Calculated properties

When AlN [Fm-3m] (-2% biaxial strain in the (001) plane) is calculated with PET-MAD-S 1.6+D3(BJ) (machine-learned potential) (remark: without LO-TO splitting), the highest zone-center phonon is 554 cm⁻¹. In the lab, AlN (F-43m) shows a highest zone-centre phonon of 646 cm⁻¹ (film, infrared spectroscopic ellipsometry).
When SiO2 [P6322] is calculated with HSE06@PBE, the calculated band gap is 7.25 eV. When SiO2 (amorphous) is measured, the band gap is 8.9 eV (approximate).
We ran DFT-r2SCAN on wurtzite InN and found that its lattice constant a is 3.548 Å, its lattice constant c is 5.723 Å, its density is 6.860 g/cm³, its mean distance to the nearest neighbour is 2.161 Å and its shortest distance from In to another atom is 2.161 Å. As measured, it has a = 3.548 Å (hexagonal, unstrained) and a density of 6.88 g/cm³.
We ran DFT-r2SCAN on Ta3Ag [Pm-3m] and found that its lowest optical phonon at the zone centre (negative if imaginary) is 117.8 cm⁻¹.
When Zn7CdS8 [P3m1] is calculated with MACE-MPA-0 (machine-learned potential), the formation energy is -0.78 eV per atom.
We ran revPBE on Zr3MoC4 [C2/m] (+4.5% uniaxial strain along [001]) and found that its calculated band gap is 0.00 eV.
We ran DFT-PBEsol on W2MoO9 [Cmmm] (+1% biaxial strain in the (001) plane) and found that its calculated band gap is 0.23 eV.
We ran PET-OMat-S (machine-learned potential) on HfZrSi8C10 [Cm] (remark: without LO-TO splitting) and found that its highest zone-center phonon is 843 cm⁻¹.
We ran SevenNet-l3i5 (machine-learned potential) on Ag3Cu3Al2 [R-3m] and found that its elastic constant C11 is 152.2 GPa, its elastic constant C12 is 99.20 GPa, its elastic constant C13 is 85.81 GPa, its elastic constant C33 is 110.3 GPa and its elastic constant C44 is 0.61 GPa.
When ScB2As3 [P-6m2] is calculated with optB88-vdW, the formation energy is 0.12 eV per atom.
We ran PW91 on NiFe [Pm-3m] and found that its density of states within about 0.2 eV of the Fermi level is 1.553 states/eV per atom, its mean Fermi velocity is 2.507 10⁵ m/s, its spin polarisation near the Fermi level is -80.89 % and its largest spin moment on one atom is 2.808 μB. In the lab, NiFe (alloy, Fm-3m) shows an ordered moment of 2.6 μB (for Fe, neutron diffuse scattering).
When Hg3S2Te [P3m1] is calculated with DFT-PBE, the bulk modulus is 42 GPa.
When Ga2Al3P4As [Imm2] is calculated with MACE-MPA-0 (machine-learned potential), the shear modulus (Hill average) is 42.37 GPa, the Young's modulus (Hill average) is 109.6 GPa, the Poisson's ratio (Hill average) is 0.294, the Vickers hardness (empirical estimate) is 6.398 GPa, the longitudinal speed of sound in a polycrystal is 6.656 km/s and the transverse speed of sound in a polycrystal is 3.598 km/s.
When Ge8SSe7 [Cm] is calculated with DFT (LDA), the electron effective mass is 0.23 electron masses.
We ran DFT-PBE on Ba2ZrTiO6 [P4/mmm] and found that its lattice constant a is 4.153 Å, its lattice constant c is 8.235 Å, its density is 5.960 g/cm³, its mean distance to the nearest neighbour is 2.200 Å, its shortest distance from Zr to its first shell of neighbours is 2.076 Å and its longest distance from Zr to its first shell of neighbours is 2.155 Å.
We ran DFT-PBEsol on orthorhombic GdScO3 (+1.6% uniaxial strain along [010], other dimensions held) and found that its electron effective mass is 3.70 electron masses.
We ran PBE+D3(BJ) on VAsCl [P3m1] and found that its density of states within about 0.2 eV of the Fermi level is 0.708 states/eV per atom, its spin polarisation near the Fermi level is -12.61 % and its largest spin moment on one atom is 0.482 μB.
When LuAlO3 [R3m] (-2% biaxial strain in the (0001) plane) is calculated with DFT-PBE, the lattice constant a is 3.315 Å, the lattice constant c is 18.05 Å, the density is 7.246 g/cm³, the mean distance to the nearest neighbour is 1.951 Å, the shortest distance from O to its first shell of neighbours is 1.877 Å and the longest distance from O to its first shell of neighbours is 1.916 Å. As measured, unstrained LuAlO3 (Pnma) has a density of 8.4 g/cm³ (298 K, Ce-activated).
When γ-Zn3P2O8 [P21/c] (-1% uniaxial strain along [010]) is calculated with DFT-PBEsol, the electron effective mass is 0.43 electron masses.
We ran DFT-PBEsol on w-BN (+2% uniaxial strain along [0001]) and found that its volume is 6.0 Å³ per atom. As measured, unstrained BN (F-43m) has a volume of 5.91 Å³/atom (diffraction).
When ErNi4In [F-43m] (on the lattice of ErNi4Au) is calculated with DFT-PBEsol (remark: doubtful: the run may have ended in a false, metastable or unconverged electronic or spin state), the density of states within about 0.2 eV of the Fermi level is 3.204 states/eV per atom, the spin polarisation near the Fermi level is -81.55 % and the largest spin moment on one atom is 2.540 μB.
When simple cubic Se is calculated with DFT-r2SCAN, the density of states within about 0.2 eV of the Fermi level is 0.468 states/eV per atom and the mean Fermi velocity is 16.63 10⁵ m/s.
We ran MACE-MPA-0 (machine-learned potential) on MgCo3O4 [Amm2] (remark: not the ground state) and found that its bulk modulus is 117 GPa.
When VO [Pm-3m] is calculated with WC, the volume is 9.7 Å³ per atom. As measured, VO (Fm-3m) has a volume of 8.57 Å³/atom (diffraction).